Computed values

Q: What does LDA give for HfZrI4Cl2 (C2) (+2% (001) biaxial strain)?
A: The atomic volume is 33.4 A^3/atom.

Q: What does rev-vdW-DF2 give for Hf2Sn3Se10 (C2/m)?
A: The atomic volume is 25.9 A^3/atom.

Task: estimate the r2SCAN result for Sb2Se3 (R-3c).
Answer: atomic volume 30.9 A^3/atom
In experiments on Sb2Se3 (Pnma), the volume is 26.92 Å³/atom (diffraction).

Q: What does PBEsol give for CuSiP2 (Ima2)?
A: The atomic volume is 17.4 A^3/atom.

Q: What does HSE06 give for Cs2Rb2HgSb2 (R-3m) (-1% biaxial strain in the (0001) plane)?
A: The atomic volume is 52.7 A^3/atom.

Task: estimate the rev-vdW-DF2 result for NiAgBr6 (C2/m).
Answer: atomic volume 27.3 A^3/atom

Q: What does PBEsol give for Nb2Al (I4/mmm)?
A: The atomic volume is 17.0 A^3/atom.

Q: What does OFR2 give for ScPt3Ge (P4mm)?
A: The atomic volume is 17.9 A^3/atom.

Task: estimate the PET-OMat-S (machine-learned potential) result for SrPd2Si2 (P4/nmm).
Answer: atomic volume 18.9 A^3/atom

Q: What does PET-MAD-S 1.6 (machine-learned potential) give for SrAg2Al2 (P4/nmm)?
A: The atomic volume is 22.1 A^3/atom.

Q: What does HISS give for Mo3Te4 (R-3) (+2% strain applied along the [0001] axis)?
A: The atomic volume is 25.8 A^3/atom.
As measured, unstrained Mo3Te4 (R-3) has a volume of 24.94 Å³/atom (293 K, diffraction).

Task: estimate the OFR2 result for Co2AlSi (Fm-3m) (antiferromagnetic order between adjacent (111) planes).
Answer: atomic volume 10.6 A^3/atom

Task: estimate the r2SCAN+D3(BJ)-ATM result for Sc2V3Rh (R-3m).
Answer: atomic volume 16.2 A^3/atom

Task: estimate the PBEsol result for As4GeS8 (F-43m).
Answer: atomic volume 21.9 A^3/atom

Q: What does rev-vdW-DF2 give for SnC (P6_3/mmc)?
A: The atomic volume is 20.8 A^3/atom.

Q: What does MACE-MPA-0 (machine-learned potential) give for CdHg3STe3 (Amm2) (+2% biaxial strain in the (001) plane)?
A: The atomic volume is 34.7 A^3/atom.

Task: estimate the r2SCAN result for MnCoNbSi2 (I-4m2) (remark: not the ground state; doubtful).
Answer: atomic volume 13.5 A^3/atom

Q: What does SevenNet-l3i5 (machine-learned potential) give for Pd3Cu2 (R-3m)?
A: The atomic volume is 14.2 A^3/atom.

Task: estimate the PET-MAD-S 1.6 (machine-learned potential) result for Sr4Sb2S (I4/mmm).
Answer: atomic volume 36.9 A^3/atom

Task: estimate the PBEsol+U result for UGeO4 (I4_1/amd).
Answer: atomic volume 13.7 A^3/atom
Measurements on UGeO4 (I41/a) find a volume of 12.09 Å³/atom (diffraction).

Task: estimate the PBEsol result for GdYP2 (R-3m) (+1.2% (0001) biaxial strain).
Answer: atomic volume 22.6 A^3/atom

Task: estimate the TM result for HgZr2Mo (P4/mmm).
Answer: atomic volume 19.8 A^3/atom

Task: estimate the HSE06 result for MgCdTe2 (Amm2) (+2% strain applied along the [010] axis).
Answer: atomic volume 35.5 A^3/atom

Q: What does PBEsol give for CoRh3Cu4Al8 (Imm2) (-0.75% (001) biaxial strain)?
A: The atomic volume is 12.7 A^3/atom.